{"formula": "Pt3Se4Te2", "sg": "Cm, monoclinic", "case": "under 1.5 GPa pressure", "xc": "DFT (LDA)", "density of states within about 0.2 eV of the Fermi level [states/eV per atom]": 0.338}
{"formula": "Ag2SiO3", "sg": "P212121, orthorhombic", "case": "+1.6% strain applied along the [010] axis", "xc": "DFT (r2SCAN)", "longest distance from Ag to its first shell of neighbours [Å]": 2.920, "mean transverse strain [%]": -0.689}
{"formula": "Pb2BiSbTe5", "sg": "P1, triclinic", "xc": "PET-MAD-S 1.6 (machine-learned potential)", "lowest optical phonon at the zone centre (negative if imaginary) [cm⁻¹]": 14.49}
{"formula": "NbWMoSe6", "sg": "P3m1, trigonal", "xc": "rVV10", "volume [Å³/atom]": 22}
{"formula": "NaIF6", "sg": "R-3m, rhombohedral", "xc": "hybrid DFT (HSE06)", "computed band gap [eV]": 5.0}
{"formula": "CaNbO3", "sg": "Pm-3m", "case": "on the lattice of CaVO3", "xc": "r2SCAN+rVV10", "density of states within about 0.2 eV of the Fermi level [states/eV per atom]": 0.188}
{"formula": "BaIrRhP2", "sg": "I-4m2, tetragonal", "xc": "DFT-PBEsol", "lattice constant a [Å]": 3.919, "lattice constant c [Å]": 12.55, "density [g/cm³]": 8.516, "mean distance to the nearest neighbour [Å]": 2.543}
{"formula": "Ni5InAs", "sg": "P4/mmm, tetragonal", "xc": "rMS-RPBEl", "computed band gap [eV]": 0.0}
{"formula": "C8H18N2O4", "sg": "C2/m, monoclinic", "case": "under 6 GPa pressure", "xc": "r2SCAN+D3(BJ)", "volume [Å³/atom]": 7, "measured": "C8H18N2O4 (C2/m) at ambient pressure: volume 8.38 Å³/atom (298 K, diffraction)"}
{"formula": "Hf2Mg2C", "sg": "R-3m, rhombohedral", "xc": "DFT-PBEsol", "density of states within about 0.2 eV of the Fermi level [states/eV per atom]": 0.422}
{"formula": "CO2", "sg": "P42/mnm, tetragonal", "xc": "LAK", "mean electron mass [m_e]": 0.67}
{"formula": "LaRuPbSi", "sg": "P21/m", "case": "+2% uniaxial strain along [010]", "xc": "mTASK", "density of states within about 0.2 eV of the Fermi level [states/eV per atom]": 0.319}
{"formula": "RbIBr2", "sg": "R-3m, rhombohedral", "case": "-1.2% strain applied along the [0001] axis", "xc": "CHGNet 0.3.0+D3(BJ) (machine-learned potential)", "uniaxial stress, positive in tension [GPa]": 0.018}
{"formula": "Ru2O3", "sg": "Cmcm, orthorhombic", "xc": "MS-B86bl", "computed band gap [eV]": 0.0}
{"formula": "Ru6SiSb", "sg": "P4/mmm, tetragonal", "xc": "MACE-MPA-0 (machine-learned potential)", "shear modulus (Hill average) [GPa]": 58.83, "Young's modulus (Hill average) [GPa]": 163.1, "elastic constant C11 [GPa]": 297.4, "elastic constant C12 [GPa]": 204.9, "elastic constant C13 [GPa]": 221.5, "elastic constant C33 [GPa]": 264.4}
{"formula": "CdHgZn2S4", "sg": "I-42m, tetragonal", "xc": "GLLB-SC", "computed smallest direct gap [eV]": 2.022}